Compound; Symmetry; System; Method; Remark; Result; experiment
AlB2-type magnesium diboride; P6/mmm, #191; external pressure of 6 GPa; PW91; -; "density of states N(E) averaged over approximately EF ± 0.2 eV 0.230 states/eV per atom; Fermi velocity averaged over the Fermi surface 8.402 10⁵ m/s; directionally averaged bare plasma frequency 7.159 eV; Drude ħω_p (ab-plane component) 7.233 eV; ħω_p,c 7.010 eV; product of resistivity and electron mean free path, averaged over directions 8.852 10⁻¹⁶ Ω m²"; "MgB2 (P6/mmm): plasma energy 6.3 eV (roughly, along c, from the spectral weight below 1.7 eV, at room temperature, by ellipsometry and reflectivity, on a single crystal); MgB2 (P6/mmm) at ambient pressure: plasma energy 6.3 eV (in the basal plane, 295 K, ellipsometry and reflectivity)"
VH2 (vanadium dihydride); Fm-3m, #225; cell parameters taken from TiH2; DFT-PBE; -; "density of states N(E) averaged over approximately EF ± 0.2 eV 0.598 states/eV per atom; Fermi velocity averaged over the Fermi surface 2.866 10⁵ m/s; highest spin moment of any atom 0.001 μ_B"; -
Sr2CuO3; Immm; -0.75% uniaxial strain along [010]; PBEsol+U; -; density of states N(E) averaged over approximately EF ± 0.2 eV 0.120 states/eV per atom; -
V2CSi; R-3m, #166; (0001) biaxial strain, ε = +1.5%; PW91; doubtful: the average over energy may be far from the value at the Fermi level itself, and can even change the other way; density of states N(E) averaged over approximately EF ± 0.2 eV 1.025 states/eV per atom; -
Ag3Li3PAs; P3m1, #156; -; DFT-PBE; -; density of states N(E) averaged over approximately EF ± 0.2 eV 0.041 states/eV per atom; -
InIrK; F-43m, #216; -; RPBE; -; "density of states N(E) averaged over approximately EF ± 0.2 eV 0.808 states/eV per atom; Fermi velocity averaged over the Fermi surface 3.096 10⁵ m/s"; -
Cr2CN; P-6m2, #187; uniaxially strained by -4.5% along [0001]; DFT-PBEsol; -; density of states N(E) averaged over approximately EF ± 0.2 eV 0.469 states/eV per atom; -
Ni4MnCoFe2; Pmmm, #47; -; DFT-PBEsol; -; "density of states N(E) averaged over approximately EF ± 0.2 eV 0.777 states/eV per atom; spin polarization around the Fermi energy -43.91 %; highest spin moment of any atom 3.097 μ_B"; -
Ga6EuNa; P4/mmm, #123; -; DFT-PBE; doubtful; "density of states N(E) averaged over approximately EF ± 0.2 eV 0.560 states/eV per atom; spin polarization around the Fermi energy 23.04 %"; -
InBPSb; R3m; -; DFT-PBE; -; "density of states N(E) averaged over approximately EF ± 0.2 eV 0.331 states/eV per atom; Fermi velocity averaged over the Fermi surface 8.435 10⁵ m/s"; -
SnAuCuPd; F-43m, #216; external pressure of 5 GPa; DFT (LDA); -; "density of states N(E) averaged over approximately EF ± 0.2 eV 0.372 states/eV per atom; Fermi velocity averaged over the Fermi surface 8.876 10⁵ m/s"; -
RuSi2; Fm-3m, #225; -; DFT-PBE; -; "density of states N(E) averaged over approximately EF ± 0.2 eV 0.778 states/eV per atom; Fermi velocity averaged over the Fermi surface 5.408 10⁵ m/s"; -
NaAs; P4/mmm, #123; -; DFT-PBEsol; -; "density of states N(E) averaged over approximately EF ± 0.2 eV 0.331 states/eV per atom; Fermi velocity averaged over the Fermi surface 10.26 10⁵ m/s"; -
HgAsSe2; R-3m, #166; cell parameters taken from HgSbSe2; DFT-PBEsol; -; "density of states N(E) averaged over approximately EF ± 0.2 eV 0.537 states/eV per atom; Fermi velocity averaged over the Fermi surface 6.349 10⁵ m/s"; -
KGeAsCl2; P-6m2; -; PW91; -; density of states N(E) averaged over approximately EF ± 0.2 eV 1.173 states/eV per atom; -
TaS2 (tantalum disulfide); -; freestanding sheet; DFT-r2SCAN; -; density of states N(E) averaged over approximately EF ± 0.2 eV 0.736 states/eV per atom; -
Al4La; I4/mmm, #139; cell parameters taken from SrAl4; DFT (LDA); -; density of states N(E) averaged over approximately EF ± 0.2 eV 0.512 states/eV per atom; -
WGeSi; I4mm, #107; -; RPBE+SOC; -; "density of states N(E) averaged over approximately EF ± 0.2 eV 0.168 states/eV per atom; Fermi velocity averaged over the Fermi surface 4.633 10⁵ m/s"; -
δ-titanium nitride; -; (110) biaxial strain, ε = -1.5%; DFT-PBE; -; "density of states N(E) averaged over approximately EF ± 0.2 eV 0.414 states/eV per atom; Fermi velocity averaged over the Fermi surface 7.112 10⁵ m/s; E_strain 8.483 meV per atom; direction-averaged in-plane stress σip (positive for tension) -9.333 GPa"; -
ZrW2S6; P3m1, #156; (0001) biaxial strain, ε = -1.5%; rSCAN; doubtful; density of states N(E) averaged over approximately EF ± 0.2 eV 0.111 states/eV per atom; -
AuMg3; P63/mmc, #194; -; DFT-r2SCAN; doubtful; density of states N(E) averaged over approximately EF ± 0.2 eV 0.286 states/eV per atom; -
Hf2N (dihafnium nitride); P42/mnm, #136; (001) biaxial strain, ε = +2%; DFT-r2SCAN; -; density of states N(E) averaged over approximately EF ± 0.2 eV 0.386 states/eV per atom; -
NbTa3TiC5; R3m, #160; -; DFT-r2SCAN; -; density of states N(E) averaged over approximately EF ± 0.2 eV 0.276 states/eV per atom; -
ordered Sn0.5Si2Ge1.5C; Cm, #8; (001) biaxial strain, ε = +2%; PBE+D3; -; density of states N(E) averaged over approximately EF ± 0.2 eV 0.049 states/eV per atom; -